HSE06 with spin-orbit coupling gives NaAsS2 (space group No. 14) (geometry optimized with r2SCAN) a calculated least direct gap of 2.01 eV. Measurements on it find a band gap of 2.23 eV.